Calculated properties

According to HSE06, millerite (NiS) (R3m) has a net magnetic moment μ of 0.02 μB/atom. Experimentally, Zr5Si3 (P63/mcm) has a Debye temperature of 434 K (calorimetric, low-temperature specific heat). At the HSE06+D3 level, Mn5Si3-type Zr5Si3 shows a θ_Debye of 519 K. According to RPBE, CaSnSiO5 (C2/c) has an isotropic shear modulus of 53.6 GPa, an isotropic modulus of elasticity E of 136 GPa, a ν_iso of 0.272, a C11 of 131 GPa, a C12 of 61.1 GPa and a C13 of 50.5 GPa. At the r2SCANh level, Yb2Ni12P7 (P-6) shows a Ni spin magnetic moment ms of 0.26 μB. According to r2SCAN+rVV10, MgZn2-type HfAl2 has a cohesive energy of 5.24 eV per atom. In the lab, Sc3In (P63/mmc) shows a = 6.421, c = 5.183 Å (D0_19). At the BLYP level, hexagonal Sc3In (#194) shows a unit cell dimension a of 6.464 Å and a unit-cell parameter c of 5.285 Å. According to HSE06+D3, the zinc chromium selenide ZnCr2Se4 (#227) (remark: D3 may have made this false) has a formation energy per atom of -0.98 eV per atom. Measurements on BaIrO3 (3C) find a Debye temperature of 335 K (calorimetric, low-temperature specific heat). According to vdW-DF3-opt2, cubic perovskite barium iridate has a vL of 5.32 km s⁻¹, a transverse sound speed cT of 2.72 km s⁻¹ and a θ_Debye of 385 K. In experiments on MnCl2 (R-3m), the formation enthalpy is -482 kJ/mol (298 K). According to r2SCAN, scacchite (manganese(II) chloride) (#166) has a formation energy per atom of -1.62 eV per atom. Experimentally, KNbO3 (P4mm) has a volume of 12.98 Å³/atom (diffraction). At the LDA level, cubic perovskite potassium niobate shows an atomic volume of 12.4 Å³ per atom. According to optB88-vdW, hP12-tungsten diboride (#194) has a C33 of 642 GPa, a C44 of 207 GPa and a C66 of 217 GPa. At the revPBE level, the lithium copper titanium sulfide LiCu3TiS4 (#215) shows an atomic volume of 19.3 Å³ per atom.